At the DFT-r2SCAN level, ε-Cu3Sn (No. 63) shows a modulus of rigidity of 47 GPa and a Young's modulus E of 126 GPa. When Cu3Sn (Pmmn) is measured, the shear modulus is 41.69 GPa (293 K, from Young's modulus and Poisson's ratio measured in compression). When Cu3Sn (ε) is measured, the Young's modulus is 133 GPa.

At the r2SCAN+rVV10 level, SiB5CP5 (No. 156) shows a modulus of rigidity of 174 GPa and a Young's modulus E of 393 GPa.

At the r2SCAN+rVV10 level, β-GeS2 (P21/c) shows a modulus of rigidity of 11 GPa and a Young's modulus E of 27 GPa. Measurements on GeS2 (amorphous) find a shear modulus of 6.06 GPa (glass, listed for glass transition range) and a Young's modulus of 20 GPa.

At the DFT-r2SCAN level, NbPt2Zn (I4/mmm) shows a modulus of rigidity of 60 GPa and a Young's modulus E of 165 GPa.

At the r2SCAN+rVV10 level, Na8Au2Te5Br2Cl28 (P-1) shows a modulus of rigidity of 6 GPa and a Young's modulus E of 17 GPa.

At the DFT-r2SCAN level, Hf5W3O19 (No. 2) shows a modulus of rigidity of 72 GPa and a Young's modulus E of 182 GPa.

According to r2SCAN+rVV10, NaHgAs7O18 (No. 160) has a modulus of rigidity of 50 GPa and a Young's modulus E of 129 GPa.

According to DFT-r2SCAN, GaSn3I5Cl4 (No. 147) has a modulus of rigidity of 4 GPa and a Young's modulus E of 10 GPa.

At the DFT-r2SCAN level, Hf3Co8Ni4 (No. 225) shows a modulus of rigidity of 77 GPa and a Young's modulus E of 202 GPa.

At the DFT-r2SCAN level, CaCeSc4Nb6O24 (No. 2) shows a modulus of rigidity of 55 GPa and a Young's modulus E of 146 GPa.

According to DFT-r2SCAN, SrLaSc3RuSn2 (No. 62) has a modulus of rigidity of 24 GPa and a Young's modulus E of 62 GPa.

According to DFT-r2SCAN, Pd9B2 (No. 162) has a modulus of rigidity of 40 GPa and a Young's modulus E of 111 GPa.

According to DFT-r2SCAN, fergusonite YNbO4 (C2/c) has a modulus of rigidity of 63 GPa and a Young's modulus E of 166 GPa.

According to DFT-r2SCAN, Pt5SnP (P4/mmm) has a modulus of rigidity of 41 GPa and a Young's modulus E of 117 GPa.

At the r2SCAN+rVV10 level, Zn6Ga5SbSe16 (P-4) shows a modulus of rigidity of 26 GPa and a Young's modulus E of 67 GPa.

At the r2SCAN+rVV10 level, YZrGe2 (No. 11) shows a modulus of rigidity of 64 GPa and a Young's modulus E of 159 GPa.